Calculated properties

Mn2 O5 Si1 (space group C2/c, No. 15), (0 0 1) face, alternative termination / r²SCAN / surface energy 1.9 J/m2
La2 O5 Pt1 (space group P2_1, No. 4) / r²SCAN / theoretical least direct gap 1.31 eV
cubic perovskite strontium cobaltite (space group Pm-3m, No. 221) / r2SCAN+U / largest atomic moment 2.44 μB / magnetisation 0.60 T / size of the spin polarisation at Fermi level 13 % / lead of parallel spins over the best other order 6 meV per magnetic atom; vs experimental value: ordered moment 2.1 μB (cubic perovskite, polycrystal, for Co, electrochemical synthesis), saturation moment per atom 0.5 μB (cubic perovskite)
Ge3 In5 (space group I4/mcm, No. 140) / r²SCAN / density 6.75 g/cm³ / energy above competing phases 176 meV/atom / cohesive energy 2.78 eV/atom / states at Fermi level 0.39 per eV per atom
Li1 Mg1 O4 V1 (space group Cmcm, No. 63) / the RPA on formation and cohesion (on r2SCAN's orbitals) / formation energy by the RPA -2.65 eV per atom
calcium carbide (CaC2) (space group C2/m, No. 12) / r²SCAN / bulk modulus 75 GPa; vs experimental value: CaC2 (CaC2-I, tetragonal, I4/mmm): bulk modulus 62 GPa (powder, in situ high-pressure XRD)
TaNb7Mn16Sn8 (space group F-43m), (100) surface / r²SCAN / surface energy 1.4 J/m2
As4 Ga2 Si1 Zn1 (space group I-4, No. 82) / r²SCAN / bulk modulus 75 GPa
Cu1 Fe1 In1 O4 (space group P2_1/m, No. 11) / r2SCAN+U / density 6.04 g/cm³
iron diantimonide (FeSb2) (space group Pnnm, No. 58), double counting: fixed, bands: r2scan, kelvin: 600 / r2SCAN+DMFT at 600 K with a fixed double counting / magnetic ions' share of the states at the poorer edge of the gap by DMFT, taken as 0 if there is no gap or a wide band sets it 0.00 %
Ga2 Li1 Rb1 Te4 (space group P3_1, No. 144) / HSE06 / net moment 0.0 μB/atom
Cu1 P2 Pd1 V1 (space group P2_1/m, No. 11) / r2SCAN+rVV10 / energy of formation -0.5 eV/atom
Be1 Li2 Si3 (space group I-42d, No. 122) / r²SCAN / bulk modulus 71 GPa
Cu3 O3 Sr1 (space group P6_122, No. 178) / r²SCAN / density 5.31 g/cm³ / energy above competing phases 29 meV/atom / cohesive energy 4.44 eV/atom / states at Fermi level 0.19 per eV per atom
MgSn2VO6 (space group R-3) / r2SCAN+U / theoretical band gap 0.6 eV
As1 K1 Tc1 (space group P4/nmm, No. 129) / r2SCAN+rVV10 / volume 23 Å³/atom
HgZnAs4 (space group F222) / r2SCAN+rVV10 / volume 23 Å³/atom
Bi2 O7 Sr2 (space group Imma, No. 74), start: HSE06 / G0W0 from HSE06 (with r2SCAN's spin-orbit coupling added) / least direct gap by G0W0 from HSE06 with spin-orbit coupling 2.45 eV / excess of the least direct gap over the band gap by G0W0 from HSE06 with spin-orbit coupling 0.12 eV
O2 Pd1 Ru1 (space group P2_1/m, No. 11) / r²SCAN / bulk modulus 185 GPa
AlB2-type chromium diboride / PBEsol / shear modulus 197 GPa / Young's modulus 477 GPa; vs experimental value: shear modulus 175 GPa (single crystal, 300 K, rectangular parallelepiped resonance), Young's modulus 540 GPa
Ba1 In1 Si2 Y3 (space group Pnma, No. 62) / r²SCAN / density 4.92 g/cm³ / energy above competing phases 114 meV/atom / cohesive energy 4.36 eV/atom / states at Fermi level 0.67 per eV per atom
Cs2 Ge3 Pt1 (space group P6_3/mcm, No. 193), spin polarisation off / r²SCAN / energy of formation -0.3 eV/atom
C3 Fe1 Ti4 (space group Pmma, No. 51), spin polarisation off / r²SCAN / energy of formation -0.6 eV/atom
Co3 Fe4 Ni1 (space group P2/m, No. 10), (1 1 -4) face / r²SCAN / surface energy 2.5 J/m2
AgMn2AlTe4 (space group I-4) / r2SCAN+rVV10 / energy of formation -0.5 eV/atom
Ba1 N2 Ni2 (space group I4/mcm, No. 140), (1 1 4) face / r²SCAN / surface energy 0.7 J/m2
In1 Na1 O4 Sn1 (space group Pmc2_1, No. 26), (0 1 0) face / r²SCAN / ionization energy 6.8 eV
O5 Sr1 Y2 Zn1 (space group P4/ncc, No. 130) / r2SCAN+rVV10 / energy of formation -3.2 eV/atom
Al2 Ge2 Mn3 Ti1 (space group P-4m2, No. 115) / r²SCAN / largest atomic moment 3.45 μB / magnetisation 0.00 T / size of the spin polarisation at Fermi level 0.00 % / lead of parallel spins over the best other order -23.2 meV per magnetic atom
platinum carbide (PtC) (space group P2_1/m, No. 11) / r2SCAN+rVV10 / net moment 0.0 μB/atom
Fe3 Ga1 O6 (space group Pna2_1, No. 33) / r2SCAN+U / volume 11 Å³/atom
HoCrO4 (space group I41/a) / r2SCAN+U (remark: 4f moments left out; the magnetic order is undecided) / net moment 0.0 μB/atom